First-principles data

MnCoSi (P6₃/mmc)
functional: optB86b-vdW
calculated E_gap: 0.00 eV

NaLiFe₂Bi₂ (P4mm)
functional: DFT-PBEsol
total magnetic moment per atom: 0.83 μ_B/atom

CuAgGeO₃ (Pmm2)
functional: DFT-PBE
cell volume per atom: 13.5 A^3/atom

CsCl-type RbBr (Pm3̄m), uniaxial [110] strain of +1.5%
functional: DFT-PBE
cell volume per atom: 37.2 A^3/atom
experimental value: unstrained RbBr (Fm-3m): volume 40.65 Å³/atom (diffraction)

Co₃S₄ (Fd3̄m), uniaxial [001] strain of +1.6%
functional: DFT (LDA)
density of states N(E) averaged over approximately EF ± 0.4 eV: 0.656 states/eV per atom

Hf₃ZrO₈ (Amm2)
functional: HSEsol
calculated smallest direct gap: 6.108 eV

Ba3HfPb2O9 (Amm2)
functional: DFT-PBE
me*: 0.17 m₀

NbZrN2 (P-6m2)
functional: DFT-PBE
calculated E_gap: 0.00 eV

MgZn7O8 (Pm), -1% uniaxial strain along [001]
functional: DFT-PBE
longest O bond length in the first coordination shell: 2.011 Å
average strain perpendicular to the loading direction: 0.347 %

CsLi₃S₂ (P3̄m1)
functional: PET-OMAD-S (machine-learned potential)
bulk modulus: 9 GPa

LiCuZr₄S₈ (F4̄3m)
functional: SevenNet-l3i5 (machine-learned potential)
E_f: -1.43 eV atom⁻¹

Ti₃Nb₃C₄ (P3̄m1)
functional: DFT-PBEsol
E_f: -0.60 eV atom⁻¹

Ti2Nb2Co5Ni (P4/mmm)
functional: SevenNet-0 (machine-learned potential)
frequency of the lowest Γ-point optical mode (negative values denote imaginary frequencies): 50.47 cm⁻¹

HfZrGe₂O₈ (I4̄)
functional: WC
remark: doubtful
hole effective mass (harmonic mean over directions): 1.434 m₀

Cs₂Rb₂Fe₃O₅ (P1̄)
functional: PBE+U
cell volume per atom: 22.2 A^3/atom

AgO (P4₂/mmc)
functional: RPBE
density of states N(E) averaged over approximately EF ± 0.2 eV: 0.437 states/eV per atom
mean magnitude of the group velocity on the Fermi surface: 3.564 10⁵ m/s
Voigt–Reuss–Hill shear modulus: 11.28 GPa
modulus of elasticity (Hill average): 32.43 GPa
elastic stiffness constant C11: 111.2 GPa
elastic stiffness constant C12: 57.41 GPa

WTaSe₃Te (P3m1)
functional: PBE+D3(BJ)
cell volume per atom: 21.6 A^3/atom

AlB₃P₄ (P4̄3m)
functional: AM05
Voigt–Reuss–Hill shear modulus: 102.0 GPa
modulus of elasticity (Hill average): 244.5 GPa
elastic stiffness constant C11: 243.1 GPa
elastic stiffness constant C12: 81.05 GPa
elastic stiffness constant C44: 119.1 GPa

CoTi (Pm3̄m), using the CoGa cell parameters
functional: DFT-r2SCAN
total magnetic moment per atom: 0.44 μ_B/atom

HfOS (P2₁3), +1.5% biaxial strain parallel to (001), zero out-of-plane strain
functional: DFT-PBEsol
calculated E_gap: 2.73 eV

WZrSi₂O₈ (Pm)
functional: DFT-PBE
cell volume per atom: 10.1 A^3/atom

α-LiBi, under 4 GPa
functional: DFT-r2SCAN
remark: doubtful
frequency of the lowest Γ-point optical mode (negative values denote imaginary frequencies): 204.0 cm⁻¹

Ga2PAs (P3m1), -1% biaxial strain in the (10-10) plane
functional: DFT-PBEsol
cell volume per atom: 21.0 A^3/atom

GeSi₃O₈ (C2), uniaxial [100] strain of -2.4%
functional: DFT-PBEsol
remark: doubtful
hole effective mass (harmonic mean over directions): 2.420 m₀

Sr₃Hf₃Al₁₆ (C2/m), -3% biaxial strain parallel to (001), zero out-of-plane strain
functional: DFT-PBE
density of states N(E) averaged over approximately EF ± 0.4 eV: 0.369 states/eV per atom
mean in-plane stress (negative in compression): -6.646 GPa

zincblende HgSe
functional: DFT-PBEsol
polycrystalline longitudinal sound velocity: 2.974 km s⁻¹
shear sound speed (polycrystalline): 1.344 km s⁻¹
Debye temperature from elastic constants: 146.9 K
experimental value: Debye temperature 151 K

AlB₃N₄ (Pmm2)
functional: rev-vdW-DF2
cell volume per atom: 10.0 A^3/atom

LiNi2Sn (Fm-3m), on the lattice of MnNi2Sn
functional: DFT-PBE
elastic stiffness constant C44: 66.42 GPa
largest local magnetic moment (spin contribution): 0.000 μB
Hill-averaged Poisson ratio: 0.377

LaH₂F (P6/mmm), uniaxial [112̄0] strain of -1%
functional: DFT-PBEsol
low-frequency dielectric constant: 14.3

Mo3TiS8 (P-6m2)
functional: DFT (LDA)
E_f: -1.25 eV atom⁻¹

PdCdIn₈ (C222)
functional: DFT-PBEsol
cell volume per atom: 24.5 A^3/atom

AlGa₂PAs₂ (Imm2)
functional: GFN1-xTB (tight binding)
remark: without LO-TO splitting
ω_max(Γ): 378 cm⁻¹